We ran r²SCAN+U on MnRuBr6 (P-31m) and found that its atomic volume is 31 Å³ per atom. We ran DFT-r2SCAN on V2Re3Mn (P-3m1) and found that its atomic volume is 14 Å³ per atom. When Li2C2O4 (P-1) is calculated with DFT-r2SCAN, the atomic volume is 10 Å³ per atom. We ran r²SCAN+rVV10 on WO(PO₄) (Pnma) and found that its atomic volume is 14 Å³ per atom. As measured, WO(PO4) (Pna21) has a volume of 13.67 Å³/atom (diffraction). We ran DFT-r2SCAN on NaBrF₂ (I-42d) and found that its atomic volume is 17 Å³ per atom. We ran DFT-r2SCAN on Ca₂Tb₃GeSi₂ (Cmcm) and found that its atomic volume is 26 Å³ per atom. We ran r²SCAN+rVV10 on Ag2CdSnSe4 (I-4) and found that its atomic volume is 28 Å³ per atom. We ran DFT-r2SCAN on NaOsAsO₆ (P312) (ISPIN = 1) and found that its atomic volume is 13 Å³ per atom. We ran DFT-r2SCAN on SrCaPb (P-62m) and found that its atomic volume is 36 Å³ per atom. Measurements on SrCaPb (Pnma) find a volume of 35.84 Å³/atom (diffraction). We ran r²SCAN+rVV10 on LiIn₂AlCl₆ (P-3m1) and found that its atomic volume is 24 Å³ per atom. When AlW₃N₆ (C2/m) is calculated with DFT-r2SCAN, the atomic volume is 10 Å³ per atom. We ran r²SCAN+U+rVV10 on SrCrTeO6 (C2) and found that its atomic volume is 13 Å³ per atom. We ran DFT-r2SCAN on full-Heusler DyPd₂Pb and found that its atomic volume is 20 Å³ per atom. When ZrS (P4/nmm) is calculated with DFT-PBE, the atomic volume is 18 Å³ per atom. Measurements on it find a volume of 19.88 Å³/atom (diffraction). We ran DFT-r2SCAN on BeFe2O4 (Pnma) and found that its atomic volume is 9 Å³ per atom. When SnP₂S (Pmn2₁) is calculated with r²SCAN+rVV10, the atomic volume is 22 Å³ per atom. We ran DFT-r2SCAN on double perovskite Ca₃WO₆ and found that its atomic volume is 13 Å³ per atom. Experiment gives Ca3WO6 (P21/c) a volume of 12.91 Å³/atom (diffraction). We ran r²SCAN+rVV10 on Ca₂Cu₂ThSe₅ (C2/m) and found that its atomic volume is 24 Å³ per atom. We ran DFT-PBE on double perovskite Sr2AlTaO6 (Fm-3m) (no spin) and found that its atomic volume is 12 Å³ per atom. When FeTiS₂ (P2₁/m) is calculated with DFT-PBE, the atomic volume is 14 Å³ per atom. When RuSi₃P₃ (Cm) is calculated with DFT-r2SCAN, the atomic volume is 17 Å³ per atom. We ran DFT-r2SCAN on Mg₂Rh₃Ga (P-3m1) and found that its atomic volume is 14 Å³ per atom. We ran DFT-r2SCAN on RbCuF4 (P4/mmm) and found that its atomic volume is 15 Å³ per atom. We ran r²SCAN+rVV10 on Rb₂FeScO₄ (Pc) and found that its atomic volume is 18 Å³ per atom. We ran DFT-PBE on SrPt₂Al (Cmcm) and found that its atomic volume is 22 Å³ per atom. When MgMn₂N₃ (P3₁12) is calculated with DFT-r2SCAN, the atomic volume is 9 Å³ per atom. When Nb2FeCo3 (R-3m) is calculated with DFT (LDA), the atomic volume is 12 Å³ per atom. When Sc₃CrO₆ (R-3) is calculated with DFT-r2SCAN, the atomic volume is 11 Å³ per atom. We ran DFT-HSE06 on Cu₂ZnTiS₄ (I-4) and found that its atomic volume is 19 Å³ per atom. We ran DFT-PBE on KPtTl₃ (Pm-3m) and found that its atomic volume is 33 Å³ per atom. We ran r²SCAN+rVV10 on EuHfO₃ (Imma) and found that its atomic volume is 13 Å³ per atom. We ran DFT-r2SCAN on Ce₂Cr₂Mn₆Al₉ (R-3m) and found that its atomic volume is 17 Å³ per atom.